DFT results

In in I4/mmm, +3% biaxial strain in the (001) plane by PET-OMAD-S (machine-learned potential) → average volume per atom 25.7 Å3/atom; vs expt.: unstrained In (I4/mmm): volume = 26.02 Å³/atom (diffraction)